Calculated properties

We ran DFT-PBE on FeKSSe (space group Cc) (+3.6% biaxial strain in the (001) plane) (remark: not the ground state) and found that its density of states within about 0.2 eV of the Fermi level is 0.531 states/eV per atom, its spin polarisation near the Fermi level is 51.59 %, its largest spin moment on one atom is 2.225 μB, its energy relative to the unstrained cell is 5.550 meV/atom and its mean in-plane stress, positive in tension is 0.884 GPa.
When cupric oxide (space group Cmce) is calculated with LAK, the density of states within about 0.2 eV of the Fermi level is 0.592 states/eV per atom.
When B2 NiAl (space group Pm-3m) (at 10 GPa) is calculated with DFT (r2SCAN), the density of states within about 0.2 eV of the Fermi level is 0.381 states/eV per atom, the mean Fermi velocity is 7.760 10⁵ m/s and the melting point is 2443 K. In experiments on NiAl (Pm-3m) at ambient pressure, the melting point is 1912 K.
We ran BLYP on Al2GaSrAs (space group P3m1) and found that its density of states within about 0.2 eV of the Fermi level is 0.190 states/eV per atom.
We ran DFT-PBEsol on Ta3Mo2N5 (space group R-3m) (at 20 GPa) (remark: doubtful) and found that its density of states within about 0.2 eV of the Fermi level is 0.480 states/eV per atom.
We ran DFT-PBE on gamma-molybdenum monocarbide and found that its density of states within about 0.2 eV of the Fermi level is 0.216 states/eV per atom and its mean Fermi velocity is 5.515 10⁵ m/s.
We ran SCAN on AgLi (space group P3m1) (+3% uniaxial strain along [11-20], other dimensions held) and found that its density of states within about 0.2 eV of the Fermi level is 0.329 states/eV per atom and its mean Fermi velocity is 10.04 10⁵ m/s.
When Ag3InO2 (space group R-3m) (at 7.5 GPa) is calculated with r2SCAN+D4, the density of states within about 0.2 eV of the Fermi level is 0.169 states/eV per atom.
We ran DFT-PBE on delafossite CrPdO2 (+3.6% shear strain between [0001] and [1-100]) (remark: not the ground state; doubtful) and found that its density of states within about 0.2 eV of the Fermi level is 0.329 states/eV per atom and its spin polarisation near the Fermi level is 20.06 %.
When Hg2PF (space group R3m) is calculated with DFT-PBE, the density of states within about 0.2 eV of the Fermi level is 0.219 states/eV per atom and the mean Fermi velocity is 4.831 10⁵ m/s.
When CoPdSi (space group Amm2) is calculated with r2SCAN+rVV10, the density of states within about 0.2 eV of the Fermi level is 0.403 states/eV per atom, the spin polarisation near the Fermi level is -48.48 % and the largest spin moment on one atom is 1.389 μB.
When VReSe4 (space group P-6m2) is calculated with rev-vdW-DF2, the density of states within about 0.2 eV of the Fermi level is 0.763 states/eV per atom, the spin polarisation near the Fermi level is -7.40 % and the largest spin moment on one atom is 0.545 μB.
We ran DFT-PBEsol on Hg2BaAs2 (space group I4/mmm) (-2.4% uniaxial strain along [110]) and found that its density of states within about 0.2 eV of the Fermi level is 0.366 states/eV per atom, its energy relative to the unstrained cell is 1.581 meV/atom and its uniaxial stress, positive in tension is -1.001 GPa.
When Ba2TiRuO6 (space group P4/mmm) (-0.5% biaxial strain in the (001) plane) is calculated with TPSS, the density of states within about 0.2 eV of the Fermi level is 0.318 states/eV per atom and the spin polarisation near the Fermi level is 21.81 %.
We ran DFT (r2SCAN) on MoSnSe4 (space group P-6m2) (+1.5% biaxial strain in the (0001) plane) and found that its density of states within about 0.2 eV of the Fermi level is 0.209 states/eV per atom.
When a 2D sheet of ZrSeTe is calculated with WC, the density of states within about 0.2 eV of the Fermi level is 0.247 states/eV per atom.
When MnP-type NiSi (space group Pnma) is calculated with LDA (VWN), the density of states within about 0.2 eV of the Fermi level is 0.255 states/eV per atom.
We ran WC on δ-titanium nitride and found that its density of states within about 0.2 eV of the Fermi level is 0.404 states/eV per atom, its mean Fermi velocity is 7.316 10⁵ m/s, its shear modulus (Hill average) is 200.1 GPa, its Young's modulus (Hill average) is 491.2 GPa, its elastic constant C11 is 638.8 GPa and its elastic constant C12 is 130.6 GPa. Experiment gives it a shear modulus of 176.2 GPa, a Young's modulus of 440 GPa, a C11 of 625 GPa (cubic) and a C12 of 165 GPa (cubic).
We ran DFT-PBEsol on Cd2SeTe (space group R-3m) (+2.4% uniaxial strain along [0001]) and found that its density of states within about 0.2 eV of the Fermi level is 0.307 states/eV per atom, its mean Fermi velocity is 5.182 10⁵ m/s, its energy relative to the unstrained cell is 2.548 meV/atom and its uniaxial stress, positive in tension is 1.462 GPa.
We ran DFT (LDA) on WNbS3Se (space group P3m1) (-1.5% biaxial strain in the (0001) plane) and found that its density of states within about 0.2 eV of the Fermi level is 0.447 states/eV per atom.
When Ta4B3 (space group R3m) (on the lattice of Ta4C3) is calculated with DFT-PBE, the density of states within about 0.2 eV of the Fermi level is 0.434 states/eV per atom.
When TiTaN2 (space group Imm2) (+3% biaxial strain in the (010) plane, other dimensions held) is calculated with DFT-PBEsol, the density of states within about 0.2 eV of the Fermi level is 0.732 states/eV per atom, the mean Fermi velocity is 2.292 10⁵ m/s, the energy relative to the unstrained cell is 41.33 meV/atom and the mean in-plane stress, positive in tension is 20.26 GPa.
We ran revPBE on PbGe2SnTe5 (space group P3m1) (-1% biaxial strain in the (0001) plane) (remark: doubtful) and found that its density of states within about 0.2 eV of the Fermi level is 0.473 states/eV per atom.
We ran DFT-PBEsol on TaTiSi2 (space group R-3m) (+2% biaxial strain in the (0001) plane) and found that its density of states within about 0.2 eV of the Fermi level is 0.612 states/eV per atom and its mean Fermi velocity is 4.067 10⁵ m/s.
We ran WC on Ir3Zr2Li3B (space group R3m) and found that its density of states within about 0.2 eV of the Fermi level is 0.581 states/eV per atom.
We ran DFT-PBE on rutile MoO2 (space group P42/mnm) (remark: doubtful) and found that its density of states within about 0.2 eV of the Fermi level is 0.303 states/eV per atom and its spin polarisation near the Fermi level is 67.95 %.
When InAg2Sb (space group Pmma) is calculated with DFT-PBEsol, the density of states within about 0.2 eV of the Fermi level is 0.383 states/eV per atom.
When GaSi3 (space group Fm-3m) is calculated with DFT-PBE (remark: doubtful), the density of states within about 0.2 eV of the Fermi level is 0.483 states/eV per atom and the mean Fermi velocity is 12.26 10⁵ m/s.
We ran DFT-PBEsol on LiCoO2 (space group P4/mmm) and found that its density of states within about 0.2 eV of the Fermi level is 0.676 states/eV per atom, its mean Fermi velocity is 3.142 10⁵ m/s, its spin polarisation near the Fermi level is -55.69 %, its largest spin moment on one atom is 1.761 μB and its energy relative to the R-3m structure is 249.0 meV/atom.
When NiCoFe (space group I4mm) (+2% biaxial strain in the (100) plane, other dimensions held) is calculated with DFT (LDA), the density of states within about 0.2 eV of the Fermi level is 1.253 states/eV per atom, the mean Fermi velocity is 2.402 10⁵ m/s, the spin polarisation near the Fermi level is -67.98 % and the largest spin moment on one atom is 2.546 μB.
We ran DFT-PBE on FeB-type manganese monoboride (space group Pnma) and found that its density of states within about 0.2 eV of the Fermi level is 0.496 states/eV per atom, its spin polarisation near the Fermi level is 27.66 % and its largest spin moment on one atom is 1.938 μB.
We ran DFT (LDA) on Ni2PdFe2Mn (space group Cm) (+2.4% biaxial strain in the (001) plane) and found that its density of states within about 0.2 eV of the Fermi level is 1.057 states/eV per atom, its spin polarisation near the Fermi level is 12.18 % and its largest spin moment on one atom is 2.942 μB.